## ScLuAl2O6 (P-3m1), F substituting for O (site 1 of 3), 1 in 18
DFT-HSE06 results
theoretical largest gap near E_F: 5.255 eV
theoretical gap between the highest occupied and lowest unoccupied levels: 0.000 eV
net spin magnetization integrated over the cell: 0.985 μB
largest single-site spin moment (m_max): 0.189 μB

## GeSi5N8 (I-4), Ce substituting for Si (site 1 of 2), 1 in 10
DFT-PBEsol results
lattice parameter a: 6.616 Å
lattice parameter c: 6.699 Å
⟨d⟩ from the doped site to its 4 NNs: 2.195 Å
relative change in mean atomic volume: 6.003 %

## NaYO2 (R-3m)
MACE-MPA-0 (machine-learned potential) results
volume per atom: 14 Å³/atom
lab value: NaYO2 (C2/c): volume = 13.62 Å³/atom (diffraction)

## CdZn5O6 (R3, #146)
HSE06@PBE results
theoretical energy band gap: 2.2 eV